DFT results

tetragonal NaPd$_6$Zn$_2$ in #136 was studied in DFT (r2SCAN), where its bulk modulus equals 125 GPa.
Within DFT (r2SCAN), a rhombohedral Ti$_2$VC$_2$(01$\bar{1}$5) slab in #166 is found to have a work function of 3.93 eV.
an orthorhombic Dy$_3$Co$_3$Cu(010) slab in #63 was studied in DFT (r2SCAN), where its surface energy equals 1.55 J/m².
Within DFT (r2SCAN), 8-MnP4 in C2/c is found to have a bulk modulus of 143 GPa.
Within DFT (r2SCAN), a tetragonal Fe$_6$GeSi(112) slab in #123 is found to have a surface energy of 1.94 J/m².
a rhombohedral Ta$_5$Ga$_2$C$_3$(0001) slab in #166 was studied in DFT (r2SCAN) (remark: on the Ta side of (0001), next to Ta), where its barrier to splitting adsorbed H2O in r2SCAN equals 0.35 eV, its transition-state energy for splitting H2O in r2SCAN equals -0.423 eV and its energy of H2O's fragments side by side in r2SCAN equals -2.57 eV.
Within DFT (r2SCAN), monoclinic RbAgBi$_2$O$_4$ in #12 is found to have a holes' distance to the next band at their edge of 1.17 eV.
TlAsTe2 in R3m was studied in r2SCAN+rVV10, where its shear modulus equals 20 GPa and its Young's modulus equals 51 GPa.
The (102) surface of Be4Te3Se in I-42m was studied in DFT (r2SCAN) (remark: on (102), C next to Be, H to Te), where its energy of CH4's fragments side by side in r2SCAN equals 1.47 eV.
rutile germanium oxide in #136 was studied in hybrid DFT (HSE06), where its theoretical least direct gap equals 3.65 eV and its theoretical band gap with spin-orbit coupling equals 3.65 eV. In experiments on GeO2 (P42/mnm), the band gap is 4.68 eV (rutile, 10 K, optical absorption) and the optical gap is 5.35 eV (rutile, direct-allowed transition).
ScHf2Sb in I-4 was studied in r2SCAN+rVV10, where its net moment equals 0.00 μB per atom.
a hexagonal Gd$_3$Au$_2$In$_3$(21$\bar{3}$1) slab in #189 was studied in r2SCAN+rVV10, where its surface energy equals 1.26 J/m².
NaCN2H in Pbcm was studied in DFT (r2SCAN), where its volume equals 11.6 Å³ per atom. Experiment gives NaCN2H (Pbcm) a volume of 11.86 Å³/atom (diffraction).
CuAl2-type Ta$_2$Ni was studied in r2SCAN+rVV10, where its energy of formation equals -0.26 eV per atom.
rhombohedral PbAu$_3$O$_6$ in #148 was studied in DFT (r2SCAN) (remark: the magnetic order is undecided), where its net moment equals 0.10 μB per atom.
Within DFT (r2SCAN), rhombohedral MgPt$_6$Al$_8$ in #148 is found to have a mean energy of a set of vacancies of 1.76 eV.